Calculated properties

- SSeW (space group P$\bar{6}$m2): rVV10 calculated band gap 0.71 eV; vs measured: SSeW (P3m1): optical gap = 1.89 eV (film, 1 layer, 4 K, reflectance contrast and photoluminescence)
- 1T-LiS$_2$Ti (space group P$\bar{3}$m1), As$_{\mathrm{S}}$, As doping level: 25%: GGA-PBEsol density of states within about 0.4 eV of the Fermi level 0.456 states/eV per atom
- rutile HfO2 (space group P42/mnm), (110) surface, 13.5 Å film: DFT-LDA electron affinity 4.10 eV; vs measured: HfO2 (phase not stated): electron affinity = 2.7 eV
- o-PRuZr, Hf$_{\mathrm{Zr}}$, Hf doping level: 12.5%: r²SCAN density of states within about 0.4 eV of the Fermi level 0.512 states/eV per atom
- Al, slab cut parallel to the (111) plane, roughly 12 Å in thickness, outermost Al sites occupied by Sn: revPBE (remark: doubtful: the k-mesh, or the interpolation on it, may be too coarse) density of states within about 0.2 eV of the Fermi level 0.430 states/eV per atom
- ScNbCo2Sb2 (space group R3m): DFT-LDA lattice constant a 4.170 Å, lattice constant c 20.39 Å
- SSr, slab cut parallel to the (110) plane, roughly 8 Å in thickness, outermost Sr sites occupied by Ba: optB88-vdW ionization energy 3.78 eV
- NiSi$_2$Ti (space group Pmn2$_1$), (100)-oriented surface, d$_{slab}$ = 3.8 Å: GGA-PBEsol mean distance to the nearest neighbour 2.357 Å, distance between the film's outermost nuclei 2.259 Å, shortest distance between two atoms 2.271 Å
- AlCoCu (space group F$\bar{4}$3m), (110)-oriented surface, d$_{slab}$ = 7.7 Å: DFT-LDA (remark: doubtful: it includes the strain energy of another functional's geometry) surface energy 1.11 J/m²
- BaCuO$_2$ (space group Cmcm), N$_{\mathrm{O}}$ (6-fold site), N doping level: 12.5%: r²SCAN lattice constant a 4.002 Å, lattice constant b 16.55 Å, lattice constant c 4.017 Å, mean distance from the doped site to its nearest neighbour 1.842 Å, change in volume per atom 0.900 %
- SnSi3 (space group C2/m), (110) surface, 7.7 Å film, hydrogen-capped: PBE0@PBE electron affinity 2.76 eV
- TlBiS2 (space group R-3m), neutral S-on-Bi antisite, 28-atom cell: GGA-PBE mean outward shift of the defect site's first shell of neighbours -0.141 Å, largest shift of a host atom 0.484 Å
- S$_4$Se$_2$Sn$_3$, Cl$_{\mathrm{S}}$ (site 2 of 4) in a sheet, 1-in-12 replacement: GGA-PBE (remark: doubtful) work function 5.27 eV
- MgNiO$_2$ (space group R$\bar{3}$m): r²SCAN largest spin moment on one atom 1.643 μB
- FeCoB (space group Fmmm), (110) surface, 5.4 Å film: GGA-PBE magnetic moment 1.11 μB per atom
- CoPdAs (space group Pnma): GGA-PBEsol density of states within about 0.4 eV of the Fermi level 0.492 states/eV per atom
- Pb3S2Se (space group C2/m): PET-MAD-S 1.6 (machine-learned potential) shear modulus (Hill average) 25.62 GPa, Young's modulus (Hill average) 66.22 GPa, Poisson's ratio (Hill average) 0.292
- CoCu$_2$, slab cut parallel to the (001) plane, roughly 11 Å in thickness, outermost Cu sites occupied by Ni: GGA-PBEsol magnetic moment 0.81 μB per atom
- Ga$_2$O$_8$Sc$_2$Si (space group C2/m): GGA-PBEsol lattice constant a 11.57 Å, lattice constant b 2.948 Å, lattice constant c 9.727 Å
- WMoS4 (space group Pmma), In substituting for Mo, 1 in 4: PBE+D3(BJ) lattice constant a 11.96 Å, lattice constant b 3.224 Å, lattice constant c 5.588 Å, mean distance from the doped site to its 6 nearest neighbours 2.541 Å, change in volume per atom 3.485 %
- AsGa$_2$P (space group P$\bar{4}$m2), V$_{\mathrm{Ga}}^{×}$ (next to 4 P), 32-atom cell, μ$_i$ = μ$_i$(pure element): PET-OMat-S (machine-learned potential) formation energy 3.92 eV
- PtS$_4$Se$_2$Sn$_2$, freestanding sheet: HSE electron affinity 4.56 eV
- ThCr2Si2-type As$_2$BaNi$_2$, (100)-oriented surface, d$_{slab}$ = 6.2 Å: GGA-PBE work function 3.41 eV
- BiIn, slab cut parallel to the (100) plane, film thickness ~12 Å: GGA-PBE work function 4.01 eV